Within HSE06 hybrid DFT, Ga1 Mn2 Si1 (space group Cmmm) is found to have a magnetization M of 2.0 μB/atom. Br1 La1 S1 (space group P4/nmm) was studied in HSE06+D3(BJ) (remark: doubtful: it includes the strain energy of another functional's geometry), where its E$_{form}$ equals -2.5 eV/atom. Within HSE06+D3(BJ), S10 Sn3 Ti2 (space group P$\bar{3}$m1) (lattice fixed to that of Hf$_{2}$Sn$_{3}$S$_{10}$) is found to have a calculated bandgap of 1.2 eV. Within r2SCAN meta-GGA, La6 Mo1 Se12 (space group R$\bar{3}$) is found to have a volume per atom of 30 Å³ per atom. Within DFT (PBEsol), Fr3LuF6 (space group I4/m) is found to have a wavenumber of the lowest-lying optical phonon at the Brillouin zone centre (negative if imaginary) of -27.39 cm^-1, a one-third of the trace of the high-frequency dielectric tensor of 2.445, a directionally averaged long-wavelength refractive index of 1.564 and a birefringence (n$_{e}$ − n$_{o}$) of 0.016. Within rVV10, S5 Se1 Ti3 (space group Cm) is found to have a volume per atom of 20 Å³ per atom. Rb1 Se1 Te1 Y1 (space group R3m) was studied in DFT-LDA, where its average electron effective mass equals 0.51 m₀. Within WC, Ge1 Hf2 (space group I4/mcm) (+1.5% axial strain in the [100] direction) is found to have a calculated bandgap of 0.0 eV. Experimentally, unstrained Ge1 Hf2 (I4/mcm) has a band gap of 0 eV (metallic, no gap). Within DFT (PBEsol), Ge1 Ir1 Nb1 (space group P$\bar{6}$m2) is found to have an E$_{form}$ of -0.6 eV/atom. Within PBE0, Al1 In3 P4 (space group P$\bar{4}$3m) is found to have a calculated E$_{g}$^dir of 2.706 eV. Measurements on Al1 In3 P4 (alloy, P63mc) find a band gap of 2.05 eV (nanostructure, 300 K, cathodoluminescence). Within PET-OMat-S (machine-learned potential), Al4 Co3 Rh1 (space group P4/mmm) (remark: without LO-TO splitting) is found to have an ω$_{max}$(Γ) of 399 cm^-1. Within HSE06 hybrid DFT, Cs2 H6 K1 Ru1 (space group Fm$\bar{3}$m) is found to have a magnetization M of 0.1 μB/atom. As2 Ca1 Cu2 La1 (space group P$\bar{3}$m1) was studied in DFT (PBEsol), where its volume per atom equals 20 Å³ per atom. Within TASK, Ca1 P2 Zn2 (space group P$\bar{3}$m1) (+3% axial strain in the [11$\bar{2}$0] direction) is found to have a calculated bandgap of 1.2 eV. Within MACE-MPA-0 (machine-learned potential), PdCu4 (space group I4/m) (+1.5% uniaxial strain along [001]) is found to have a volume per atom of 13 Å³ per atom. When unstrained PdCu4 (P42/m) is measured, the volume is 12.44 Å³/atom (diffraction). Mo3 Nb1 (space group Fm$\bar{3}$m) was studied in r2SCAN meta-GGA, where its volume per atom equals 16 Å³ per atom. As2 Nb3 P2 Ta1 (space group Cm) (-3.6% biaxial strain parallel to (001)) was studied in MACE-MPA-0 (machine-learned potential), where its volume per atom equals 16 Å³ per atom. As1 Ga3 N2 (space group P6$_{3}$mc) was studied in DFT (PBEsol), where its wavenumber of the lowest-lying optical phonon at the Brillouin zone centre (negative if imaginary) equals 37.36 cm^-1. Ca1 Cu4 Zn2 (space group I4/mmm) was studied in N12, where its E$_{form}$ equals -0.1 eV/atom. Ge5 S2 Se2 Te1 (space group R3m) was studied in DFT (PBEsol) (remark: doubtful: it relaxed to a cell whose proportions differ from the given one's by over 8%), where its wavenumber of the lowest-lying optical phonon at the Brillouin zone centre (negative if imaginary) equals 42.74 cm^-1. Within PET-OMAD-S (machine-learned potential), rock-salt ScP is found to have a Hill shear modulus of 58.77 GPa, a modulus of elasticity (Hill average) of 147.6 GPa, an elastic modulus C$_{11}$ of 240.7 GPa, an elastic modulus C$_{12}$ of 30.81 GPa, an elastic modulus C$_{44}$ of 39.03 GPa and a frequency of the highest optical mode at Γ in the computed cell of 330.4 cm^-1. C1 Ru1 Ta1 (space group P$\bar{6}$2m) was studied in DFT (PBEsol), where its wavenumber of the lowest-lying optical phonon at the Brillouin zone centre (negative if imaginary) equals 109.1 cm^-1. Within DFT (PBEsol), As3 In7 P2 Sb2 (space group R3m) (-1.5% axial strain in the [1$\bar{1}$00] direction) is found to have a wavenumber of the lowest-lying optical phonon at the Brillouin zone centre (negative if imaginary) of 21.62 cm^-1. Within DFT (PBEsol), IrRuCu2Al4 (space group Cmm2) is found to have a volume per atom of 13 Å³ per atom. SrMg2Cu (space group R3m) was studied in SevenNet-l3i5 (machine-learned potential), where its elastic modulus C$_{44}$ equals 13.24 GPa, its Poisson's ratio (Voigt–Reuss–Hill average) equals 0.318, its speed of sound (longitudinal, polycrystalline) equals 3.848 km/s, its polycrystalline shear wave velocity equals 1.988 km/s and its Debye temperature from elastic constants equals 220.2 K. Within PET-OMat-S (machine-learned potential), Au4 Pt4 Rh1 (space group I4/mmm) is found to have an E$_{form}$ of 0.1 eV/atom. Within optB86b-vdW, Cd1 O4 Zn3 (space group P$\bar{4}$m2) (-0.5% axial strain in the [001] direction) is found to have a volume per atom of 13 Å³ per atom. Al2 As3 Ga4 P3 (space group P$\bar{4}$m2) was studied in r2SCANh, where its calculated bandgap equals 2.0 eV. Within DFT-LDA, Li1 Ru2 W1 (space group Fm$\bar{3}$m) (lattice fixed to that of WRu$_{2}$Zn) is found to have a calculated bandgap of 0.0 eV. Within r2SCAN+D3(BJ), Hf1 Se3 Te1 Zr1 (space group P3m1) (-2.25% axial strain in the [1$\bar{1}$00] direction) is found to have a wavenumber of the lowest-lying optical phonon at the Brillouin zone centre (negative if imaginary) of 21.48 cm^-1. PtS-type PtO was studied in r2SCAN meta-GGA, where its volume per atom equals 13 Å³ per atom. In experiments on PtO (P42/mmc), the volume is 12.34 Å³/atom (diffraction). Within r2SCAN meta-GGA, half-Heusler LiZnAs (space group F-43m) (-2% uniaxial strain along [110]) is found to have an energy difference ΔE with respect to the unstrained lattice of 2.644 meV atom⁻¹ and a uniaxial stress (tension positive) of -2.429 GPa.